Computed values

NbAl3 [Cmmm] by PET-OMat-S (machine-learned potential) => cell volume per atom 17 Å^3/atom
TiSnS4 [P-3m1], +0.8% (0001) biaxial strain by PBE+D3(BJ) => cell volume per atom 21 Å^3/atom
KNaAl2Te4 [I422], under uniaxial strain of -1.5% in the [001] direction by PBEsol => cell volume per atom 29 Å^3/atom
rhombohedral graphite (C), initial space group C2/m by GFN1-xTB (tight binding) => cell volume per atom 9 Å^3/atom; vs experiment: volume 8.74 Å³/atom (diffraction)
LiSnNO [Pca2_1] by MACE-MPA-0 (machine-learned potential) => cell volume per atom 13 Å^3/atom
ferroelectric LiTaO3 [R3c] by SevenNet-l3i5 (machine-learned potential) => cell volume per atom 11 Å^3/atom; vs experiment: volume 10.56 Å³/atom (diffraction)
Zr2Nb3C2N3 [R3m] by r2SCAN => cell volume per atom 12 Å^3/atom
LiScZn4Ge4 [P4mm] by PBEsol => cell volume per atom 18 Å^3/atom
AlBN2 [Pmm2] by r2SCAN+rVV10 => cell volume per atom 11 Å^3/atom
Ba2HfZrO6 [P4/mmm] by SCAN => cell volume per atom 15 Å^3/atom
Ti4C3N [R-3m], +1.5% (0001) biaxial strain by GFN1-xTB (tight binding) => cell volume per atom 10 Å^3/atom
TiTaCu2 [Fm-3m] by revPBE => cell volume per atom 15 Å^3/atom
CuAu-ordered InGaP2 [P-4m2], +1.5% biaxial strain in the (001) plane by GFN1-xTB (tight binding) => cell volume per atom 24 Å^3/atom
SnSi5C3Ge3 [P3m1] by PET-OMat-S (machine-learned potential) => cell volume per atom 16 Å^3/atom
Pb2SnTiO6 [P4mm] by PBEsol => cell volume per atom 13 Å^3/atom
cubic Li3Bi [Fm-3m] by revPBE+D3(BJ) => cell volume per atom 17 Å^3/atom